crystal	symmetry	system	method	average volume per atom [Å3/atom]	experiment
KYS₂	R3̄m, No. 166	-	WC	25	volume 25.54 Å³/atom (293 K, diffraction)
δ′-niobium(III) nitride	P6₃/mmc, No. 194	-	RPBE	11	volume 10.55 Å³/atom (diffraction)
InGaAl₂N₄	I4̄, No. 82	-	DFT-PBEsol	12	-
CdCl2-type cadmium dibromide	R3̄m, No. 166	-1.2% (0001) biaxial strain	PET-OMat-S+D3(BJ) (machine-learned potential)	29	-
Na3As-type trisodium antimonide	-	-	BLYP+D3(BJ)	26	volume 29.48 Å³/atom (diffraction)
rock-salt indium(II) telluride	-	-	DFT-PBEsol	29	volume 29.22 Å³/atom (diffraction)
L12 LaTl₃	Pm3̄m, No. 221	-	DFT-PBE	30	-
aluminium	I4₁/amd, No. 141	-	PW91	19	Al (Fm-3m): volume 16.60 Å³/atom (diffraction)
B2 PdCu	-	at p = 10 GPa	DFT-PBE	13	PdCu (Pm-3m) at ambient pressure: volume 13.34 Å³/atom (diffraction)
fluorite-type strontium difluoride	-	-	PBE+D3(BJ)	16	volume 15.54 Å³/atom (diffraction)
NaNCO	R3m, No. 160	at p = 7.5 GPa	DFT (LDA)	11	NaNCO (R3m) at ambient pressure: volume 13.93 Å³/atom (diffraction)
CrB-type calcium monosilicide	-	-	PET-OMAD-S (machine-learned potential)	23	volume 24.22 Å³/atom (diffraction)
SrSn	Cmcm, No. 63	-	LAK	36	volume 34.25 Å³/atom (diffraction)
dolomite CaMgC₂O₆	-	-	DFT-PBE	11	volume 10.72 Å³/atom (diffraction)
Li	Im-3m	+1.6% biaxial strain in the (001) plane	DFT (r2SCAN)	21	unstrained Li (Im-3m): volume 21.61 Å³/atom (293 K, diffraction)
HgTe	F-43m	at 4 GPa	DFT (LDA)	31	HgTe (F-43m) at ambient pressure: volume 34.01 Å³/atom (diffraction)